LiTaO₂ in P6₃/mmc was studied in AM05, where its mean atomic volume equals 9.4 A^3/atom. TlPtBiO₆ in P312 was studied in MACE-MPA-0 (machine-learned potential), where its frequency of the lowest Γ-point optical mode (negative values denote imaginary frequencies) equals 60.47 cm⁻¹. Ni4Pd3 in I4/mmm was studied in r²SCAN, where its elastic stiffness coefficient c13 equals 175.5 GPa, its elastic stiffness coefficient c33 equals 232.1 GPa, its elastic stiffness coefficient c44 equals 115.9 GPa, its max. atomic spin moment ms equals 0.892 μB, its ν_VRH equals 0.333 and its isotropic aggregate VP equals 5.307 km/s. Within HSE, Y₃FeMg₅ in P6̄2m (remark: not the ground state) is found to have a density of electronic states g(E) within roughly 0.2 eV on either side of the Fermi level of 0.694 states/eV per atom, a degree of spin polarisation around EF of -16.69 % and a max. atomic spin moment ms of 3.225 μB. Nb₄CrMoB₄ in P4/m (using the Nb₄CrCuB₄ cell parameters) was studied in rev-vdW-DF2, where its density of electronic states g(E) within roughly 0.2 eV on either side of the Fermi level equals 0.338 states/eV per atom. IrRhIn₄ in P4/mmm was studied in RPA@r²SCAN, where its ΔEf equals -0.28 eV atom⁻¹. In2SnBr4 in C2/m was studied in GGA-PBEsol (remark: doubtful), where its εs equals 24.5. Within LDA, UIrSn2 in Immm is found to have a mean atomic volume of 21.8 A^3/atom. CrPd₅Cu₂ in I4/mmm was studied in MACE-MPA-0 (machine-learned potential) (remark: not the ground state), where its mean atomic volume equals 14.4 A^3/atom. Within SevenNet-0 (machine-learned potential), RuFeIr₄ in Pmmm is found to have a Hill-averaged shear modulus GH of 57.56 GPa, an aggregate Young's modulus Y (VRH) of 161.7 GPa, a ν_VRH of 0.405, an isotropic aggregate VP of 4.419 km/s, a transverse acoustic velocity vT in polycrystalline form of 1.767 km/s and an elastic-constant Debye temperature TD of 247.8 K. Within GGA-PBEsol, NaBeAs in P63/mmc (+1% biaxial strain in the (10-10) plane) is found to have a mean atomic volume of 18.8 A^3/atom. As measured, unstrained NaBeAs (P63/mmc) has a volume of 18.85 Å³/atom (diffraction). Within rVV10, C₁₄N₂H₆SeS in P1 (remark: doubtful) is found to have a directionally averaged hole effective mass (harmonic mean) of 0.557 m₀. Co₂PtCu₄Al₃ in P3m1 was studied in GGA-PBEsol, where its magnetic moment per atom equals 0.08 μB per atom. Within GGA-PBEsol, Sr2Zn3Ga4Pb in P-4m2 (-0.8% uniaxial strain along [110]) is found to have a mean atomic volume of 21.4 A^3/atom. Within r²SCAN, HfV5 in Cmmm is found to have a frequency of the lowest Γ-point optical mode (negative values denote imaginary frequencies) of 38.58 cm⁻¹. AgGa₂S₃I in Cm was studied in AK13 (remark: doubtful), where its conduction-band effective mass equals 0.50 m₀. Within MS1, U₃O₈ in Cmmm (under biaxial strain of +1.5% in the (010) plane) (remark: doubtful) is found to have a density of electronic states g(E) within roughly 0.4 eV on either side of the Fermi level of 0.416 states/eV per atom and a degree of spin polarisation around EF of 82.73 %. GeCu₂O₄ in C2/c (-1.5% (110) biaxial strain, out-of-plane dimension fixed) was studied in GGA-PBEsol (remark: doubtful: it relaxed to a cell whose proportions differ from the given one's by over 8%), where its max. atomic spin moment ms equals 0.558 μB, its E(ε) − E(0) equals 4.142 meV/atom and its average in-plane stress (σxx + σyy)/2 (tensile > 0) equals -3.612 GPa. When GeCu2O4 (I41/amd) is measured, the ordered moment is 0.89 μB (for Cu, roughly, at 2 K, by neutron diffraction, on a powder). ZnCdTe2 in P-4m2 (+3% uniaxial strain along [110], other dimensions held) was studied in LDA, where its conduction-band effective mass equals 0.05 m₀. Within r²SCAN, ordered CdSe₀.₈Te₀.₂ in R3m is found to have a conduction-band effective mass of 0.08 m₀. Within r²SCAN, InScGe₂O₇ in C2 (using the YScGe₂O₇ cell parameters) is found to have a conduction-band effective mass of 0.38 m₀. Within HSE06+D3, Hf3PtS2Se6 in P2/m (-1% uniaxial strain along [010]) is found to have a calculated VBM–CBM gap of 0.86 eV. Al5N2As2Sb in R3m was studied in GGA-PBEsol, where its ΔEf equals -0.31 eV atom⁻¹. Within r²SCAN, Ba3BiO in Pm-3m is found to have an a-axis length of 5.443 Å, a mass density of 6.558 g/cm³, an average nearest-neighbor distance of 2.947 Å, a d_min(O–first shell) of 2.722 Å and a distance from O to its farthest first-shell neighbor of 2.722 Å. MgAg₅P in P4/mmm was studied in r²SCAN, where its ΔEf equals 0.02 eV atom⁻¹. Within r²SCAN, Co₆LiZnGa₄ in I4/mmm (under biaxial strain of -0.5% in the (100) plane) is found to have a unit-cell parameter c of 16.77 Å, a mass density of 8.677 g/cm³, an average nearest-neighbor distance of 2.416 Å, a d_min(Li–first shell) of 2.444 Å, a distance from Li to its farthest first-shell neighbor of 2.836 Å and an εzz (z normal to the (100) plane) of 0.298 %. Gd2C in R-3m (-1% uniaxial strain along [0001]) was studied in GGA-PBEsol, where its density of electronic states g(E) within roughly 0.2 eV on either side of the Fermi level equals 0.655 states/eV per atom, its average electron speed at the Fermi level equals 2.877 10⁵ m/s, its degree of spin polarisation around EF equals -0.31 %, its max. atomic spin moment ms equals 7.081 μB, its E(ε) − E(0) equals 0.291 meV/atom and its uniaxial stress (tension positive) equals -0.655 GPa. WAlO₄ in C2/m (under biaxial strain of +1% in the (100) plane) was studied in r²SCAN-L (remark: doubtful), where its conduction-band effective mass equals 3.83 m₀. Sc2Ir in I4/mcm was studied in PET-OMAD-S (machine-learned potential), where its mean atomic volume equals 19.5 A^3/atom. CaHgPH in R3̄m was studied in MS-B86bl, where its conduction-band effective mass equals 0.08 m₀. SbInO₃ in Pnma was studied in LAK, where its directionally averaged hole effective mass (harmonic mean) equals 2.086 m₀ and its median photon energy hν for optical transitions equals 6.968 eV. Within TM, Ru₃In₂B₂ in Cmmm is found to have a density of electronic states g(E) within roughly 0.2 eV on either side of the Fermi level of 0.576 states/eV per atom.